crystal; symmetry; case; experiment; method; remark; result
Sr2H4SeS3; Cm; -; -; HSE06+D3(BJ); -; volume 21.4 Å³ per atom
cubic Be2RuH6; Fm-3m; -; -; r²SCAN+D3(BJ); doubtful; mean electron mass 0.72 electron masses
Rb5InC2O6F2; Pm; -; -; DFT-PBEsol; without LO-TO splitting; top optical phonon 1451 cm⁻¹
NaNO3; R32; -; NaNO3 (R-3c): formation enthalpy = -466.5 kJ/mol (298 K); RPA@r²SCAN; doubtful: it includes the strain energy of another functional's geometry; energy of formation -0.93 eV per atom
triclinic ordered GaAlTe2.5Se0.5; P1; -; -; DFT-PBEsol; -; volume 30.2 Å³ per atom
monoclinic CsKAuP; P2_1/m; -; -; DFT-r2SCAN; -; energy of formation -0.58 eV per atom
CsKRb2Mg4As4; I4mm; -; -; DFT-HSE06; -; "calculated smallest direct gap 1.824 eV; hole mass (harmonic mean over directions) 0.628 m_e; shear modulus (Hill average) 16.91 GPa; Young's modulus (Hill average) 40.75 GPa; elastic constant C11 64.39 GPa; elastic constant C12 8.71 GPa"
trigonal Zn3Ga2; P-3m1; -; -; DFT-r2SCAN; without LO-TO splitting; top optical phonon 182 cm⁻¹
rhombohedral SbSeCl; R3m; -; -; r²SCAN+D3(BJ); -; lowest optical phonon at the zone centre (negative if imaginary) 88.71 cm⁻¹
trigonal ordered PbS0.75Se0.25Te; P3m1; -; -; r²SCAN+rVV10; -; volume 30.0 Å³ per atom
cubic NbMn4In; F-43m; -; -; MACE-MPA-0 (machine-learned potential); -; energy of formation -0.05 eV per atom
orthorhombic Pd3O4; Cmmm; -; -; DFT-PBEsol; -; volume 12.2 Å³ per atom
rutile SnO2; P4_2/mnm; +2% biaxial strain parallel to (100); unstrained SnO2 (P42/mnm): volume = 11.91 Å³/atom (diffraction); rigid-ion Morse (force field); -; volume 12.2 Å³ per atom
MgSnF6; Fm-3m; at 4 GPa; -; DFT-r2SCAN; without LO-TO splitting; top optical phonon 702 cm⁻¹
hexagonal YSH; P6_3/mmc; -; -; WC; -; energy of formation -1.75 eV per atom
beta-cristobalite SiO2; I-42d; -; "SiO2 (amorphous, fused silica): thermal conductivity = 1.4 W/(m K) (bulk); SiO2 (quartz, P3121): thermal conductivity = 12 W/(m K) (along c, normal conditions); SiO2 (α-quartz, P3121): thermal conductivity = 0.0621 W/(cm K) (single crystal, in the basal plane, 300 K)"; DFT-r2SCAN; -; "lowest optical phonon at the zone centre (negative if imaginary) 140.4 cm⁻¹; mean lattice thermal conductivity at 300 K 11.40 W/(m K); lattice thermal conductivity across the c axis at 300 K 11.67 W/(m K); lattice thermal conductivity along the c axis at 300 K 10.85 W/(m K); mean lattice thermal conductivity at 300 K with a single isotope of each element 11.42 W/(m K)"